Calculated properties

| compound | symmetry | system | lab value | theory | remark | result |
|---|---|---|---|---|---|---|
| monoclinic Mg3Pb4Se7 | #12 | (100) surface plane, 8.3 Å film | - | DFT (r2SCAN) | - | γ_surf 0.3 J/m² |
| monoclinic ZrSn2S2Se4 | #12 | ultrathin sheet, 1 layer | - | SevenNet-l3i5+D3(BJ) (machine-learned potential) | - | ΔH_f -0.6 eV per atom |
| monoclinic Ge5S6 | #12 | - | - | hybrid DFT (HSE06) | - | density of electronic states g(E) within roughly 0.4 eV on either side of the Fermi level 0.272 states/eV per atom |
| BaZrO3 | I4/mcm | Ca substituting for Zr, 12.5% Ca | undoped BaZrO3 (cubic perovskite, Pm-3m): band gap = 5.3 eV | DFT (r2SCAN) | - | calculated widest DOS gap near the Fermi level E_F 3.817 eV; calculated gap between the highest occupied and lowest unoccupied levels 0.000 eV |
| rhombohedral NbSn2S6 | #148 | neutral interstitial Sn, 36-atom cell | - | r²SCAN+D3(BJ) | - | maximum change in position of a host atom 0.520 Å |
| LaAlTa2O8 | Cm | F substituting for O (site 4 of 8), 12.5% F | - | r²SCAN+D3(BJ) | - | calculated widest DOS gap near the Fermi level E_F 3.748 eV; calculated gap between the highest occupied and lowest unoccupied levels 0.000 eV |
| rhombohedral Sb2ScAlO6 | #160 | - | - | DFT (PBEsol) | - | incompressibility 99 GPa |
| RbKAg2Te2 | P-3m1 | (11-20) surface, 11.8 Å film | - | DFT (PBEsol) | - | CBM depth below vacuum 3.1 eV |
| cubic Y6Al2N | #225 | (111) surface plane, 21.9 Å film | - | hybrid DFT (HSE06) | - | density of electronic states g(E) within roughly 0.2 eV on either side of the Fermi level 0.704 states/eV per atom |
| Sn2S3Te | - | ultrathin sheet | - | N12 | - | calculated widest DOS gap near the Fermi level E_F 0.710 eV; calculated gap between the highest occupied and lowest unoccupied levels 0.710 eV |
| monoclinic CsRbSb2S4 | #5 | neutral Sb-site vacancy (2-fold site), 32-atom cell | - | hybrid DFT (HSE06) | doubtful: a hybrid seldom loses a moment, so this one has probably kept a false state from its start | calculated widest DOS gap near the Fermi level E_F 1.967 eV; calculated gap between the highest occupied and lowest unoccupied levels 0.000 eV; cell spin magnetic moment 0.000 μ_B; largest local spin magnetic moment μ_spin 0.000 μ_B |
| alpha-PbO2-type SnO2 | Pbcn | - | a = 4.714, b = 5.727, c = 5.214 Å (powder, X-ray diffraction, on the paper's own axes) | hybrid DFT (HSE06) | - | length of lattice vector a 4.723 Å; b lattice parameter 5.736 Å; c 5.225 Å |
| monoclinic TaMoCuAl8 | #8 | neutral Mo-on-Al antisite (next to 7 Al, 3 Cu and 2 Mo), 33-atom cell, from the pure elements | - | DFT (PBEsol) | - | defect formation enthalpy ΔH_f 1.0 eV |
| monoclinic Zr2TaS6 | #12 | - | - | rVV10 | - | incompressibility 42 GPa |
| Ir2Co | I4/mmm | - | - | SevenNet-l3i5 (machine-learned potential) | - | volume per atom 13 Å^3/atom |
| monoclinic Hf8CN5 | #8 | neutral Hf-site vacancy (site 6 of 8), 28-atom cell, from the pure elements | - | DFT (r2SCAN) | - | defect formation enthalpy ΔH_f 2.1 eV |